Calculated properties

[PBE] GaSc3O6 (space group R-3), at 6 GPa: volume per atom = 11.5 Å³ per atom
[GLLB-SC] MgZnSc4O8 (space group F-43m), +1.2% uniaxial strain along [001] (remark: doubtful): hole eff. mass (directional harmonic avg.) = 1.283 m_0
[PET-MAD-S 1.6 (machine-learned potential)] ordered Sc0.75In0.25N (space group I4/mmm): volume per atom = 11.7 Å³ per atom
[PBE] Hf4CN3 (space group Cmmm), +1% biaxial strain in the (001) plane: DOS near EF (about ±0.2 eV) = 0.275 states/eV per atom, strain energy = 3.892 meV atom⁻¹, avg. in-plane stress (+ = tension) = 5.093 GPa
[PBEsol] Sr2BiNbO6 (space group Pmm2): volume per atom = 16.7 Å³ per atom
[MACE-MPA-0 (machine-learned potential)] HfTaSi2 (space group P4/mmm): frequency of the lowest Γ-point optical mode (negative values denote imaginary frequencies) = 58.47 cm-1
[SevenNet-l3i5+D3(BJ) (machine-learned potential)] zinc blende aluminum monophosphide (space group F-43m), -2.4% biaxial strain in the (110) plane: frequency of the lowest Γ-point optical mode (negative values denote imaginary frequencies) = 421.2 cm-1
[r2SCAN] ZrNbN2 (space group P-6m2) (remark: without LO-TO splitting): highest optical phonon frequency at Γ = 643 cm-1
[PBE] rock salt sodium bromide (space group Fm-3m), at 1.5 GPa: volume per atom = 25.9 Å³ per atom; vs experiment: NaBr (Fm-3m) at ambient pressure: volume = 26.65 Å³/atom (305 K, diffraction)
[r2SCAN] As2Te3, sheet, +1.5% uniaxial strain along a shortest lattice vector: electron affinity = 4.35 eV
[LDA (VWN)] cobaltous bromide (space group P-3m1), no spin (remark: doubtful: it includes the strain energy of another functional's geometry): total energy with respect to the ferromagnetically initialised solution = -80.80 meV per Co atom
[HSE06+D3(BJ)] indium(II) sulfide (space group P63/mmc): calculated Eg = 1.73 eV; vs experiment: InS (orthorhombic, Pnnm): band gap = 1.9 eV
[r2SCAN+D4] In2AsSb (space group P3m1): heat of formation = -0.26 eV per atom
[PBE] ilmenite-type magnesium metagermanate: static dielectric constant ε0 = 11.4; vs experiment: MgGeO3 (Pbca): static permittivity = 6.8 (polycrystal, microwave dielectric measurement)
[PBEsol] HfGe4SiN8 (space group R3m): me* = 0.27 m_0
[PBE] cubic cobalt zirconium hexafluoride (remark: not the ground state): crystallographic density Dx = 3.269 g/cm³, ⟨dNN⟩ = 2.028 Å, unit cell dimension a = 8.127 Å, mean Co-site bond distance (CN = 6) = 2.037 Å; vs experiment: a = 7.989 Å (diffraction)
[PBE+D3] LiSbSe2 (space group Cm), +3% biaxial strain in the (001) plane (remark: doubtful: the gap is so narrow that the bands may be crossed or inverted): calculated direct band gap = 0.173 eV
[PBE] K2YTe2F (space group Cmmm): heat of formation = -1.75 eV per atom
[revPBE] Nb2CSi (space group R-3m): DOS near EF (about ±0.2 eV) = 0.681 states/eV per atom, average Fermi velocity = 4.678 10⁵ m/s
[SevenNet-l3i5 (machine-learned potential)] ScIn2GaO6 (space group R3), -2.4% biaxial strain in the (0001) plane: strain energy = 14.38 meV atom⁻¹, avg. in-plane stress (+ = tension) = -8.031 GPa
[PBE] Sr2AsH (space group P4/mmm), -3% biaxial strain in the (001) plane, other dimensions held: ⟨dNN⟩ = 2.658 Å, shortest center-to-vertex distance in the As coordination polyhedron = 3.216 Å, maximum first-shell As–neighbour separation r_max = 3.216 Å
[PBE] fcc palladium: unit cell dimension a = 3.942 Å, crystallographic density Dx = 11.54 g/cm³, ⟨dNN⟩ = 2.787 Å; vs experiment: a = 3.88 Å, density = 12 g/cm³ (near STP)
[PBE] NaLi2F3 (space group Immm): calculated Eg = 7.19 eV
[SCAN] ordered Sn0.5Ge0.5O (space group Cmc21) (remark: doubtful: it includes the strain energy of another functional's geometry): heat of formation = -1.17 eV per atom